r2SCAN predicts that NaMnN2 (space group I-42d, tetragonal) has a maximum local moment m_max of 1.46 μ_B, a μ_0M of 0.00 T, a Fermi-level spin polarization magnitude of 0.0 % and a magnetic energy difference ΔE = E_other − E_FM (lowest-energy other order) of -21 meV per magnetic atom.

PBE gives CeIr2Ge2 (space group P4/nmm, tetragonal) a magnetic moment per atom of 0.0 Bohr magnetons per atom.

r²SCAN+U predicts that Mn2PtTiO6 (space group R3, rhombohedral) has a formation energy per atom of -2.0 eV per atom.

r²SCAN+rVV10 gives RbTaOF4 (space group Immm, orthorhombic) a magnetic moment per atom of 0.0 Bohr magnetons per atom.

PBE gives half-Heusler LiMgBi a magnetic moment per atom of 0.0 Bohr magnetons per atom.

PBE predicts that cesium auride (space group F-43m, cubic) has a V/N of 70 Å3/atom. In experiments on CsAu (Pm-3m), the volume is 38.71 Å³/atom (diffraction).

r2SCAN predicts that CsNaMn2As2 (space group P4mm, tetragonal) has a formation energy per atom of -0.7 eV per atom.

r2SCAN gives K2YCuSb2 (space group P-4m2, tetragonal) a computed energy band gap of 1.3 eV.

PBE gives lacunar spinel GaV4Se8 (space group R3m, rhombohedral) a magnetic moment per atom of 0.1 Bohr magnetons per atom. Experiment gives it a saturation moment per atom of 0.06462 μB (rhombohedral lacunar spinel, single crystal, in a saturating field, SQUID magnetometry).

PBE predicts that Sc2Pt2SnTe (space group I-42d) has a computed energy band gap of 0.4 eV.

r2SCAN predicts that the (001) surface of Ruddlesden-Popper Sr2TiO4 (space group I4/mmm) has a VBM depth below vacuum of 4.2 eV.

r2SCAN gives lutetium orthovanadate (space group P4/nbm, tetragonal) a B_0 of 163 GPa. Measurements on LuVO4 (I41/amd) find a bulk modulus of 147 GPa (powder, high-pressure X-ray diffraction in methanol-ethanol).

r²SCAN+rVV10 predicts that Co5Ru3P4 (space group Pm, monoclinic) has a V/N of 11 Å3/atom.

r²SCAN+rVV10 gives V9O8Cl2 (space group R-3m, rhombohedral) (remark: the magnetic order is undecided) a magnetic moment per atom of 0.2 Bohr magnetons per atom.

PBE gives NdOBr (space group P4/nmm) a D_calc of 5.40 g/cm^3 and an energy above the lowest-energy combination of other phases of -107 meV atom⁻¹.

r2SCAN gives BaPbFe2O6 (space group P4/mmm, tetragonal) a formation energy per atom of -1.8 eV per atom.

PBE predicts that MgGa2Br4 (space group Fd-3m, cubic) has a magnetic moment per atom of 0.0 Bohr magnetons per atom.

r2SCAN gives VRuOs (space group Ama2, orthorhombic) a V/N of 14 Å3/atom.

G0W0 with the Bethe-Salpeter equation (from r²SCAN) gives Be2B2O5 (space group Cmc21, orthorhombic) (remark: estimated for the indirect exciton, with the direct one at 10.44 eV) a computed G0W0+BSE optical gap of 10.21 eV.

r2SCAN gives AuCu3-type YPd3 a magnetic moment per atom of 0.0 Bohr magnetons per atom.

r2SCAN predicts that Sc2Cr4Ge5 (space group Ibam, orthorhombic) has a maximum local moment m_max of 2.86 μ_B, a μ_0M of 0.00 T, a Fermi-level spin polarization magnitude of 0.0 % and a magnetic energy difference ΔE = E_other − E_FM (lowest-energy other order) of -92 meV per magnetic atom.

r²SCAN+U gives Li2MnVF6 (space group P2/c, monoclinic) a formation energy per atom of -3.0 eV per atom.

r2SCAN gives C3H3N3Cl4 (space group C2, monoclinic) a computed min. direct gap of 3.38 eV.

r²SCAN+rVV10 with independent particles and HSE06's gap, where absorption reaches 1 per μm gives RbCuThTe3 (space group Cmcm, orthorhombic) (gap: HSE06, wavelength: 589, thickness: 500) (remark: by direct transitions alone, 0.47 eV above the indirect gap) an optical absorption edge taken at α = 1 μm⁻¹ of 2.16 eV.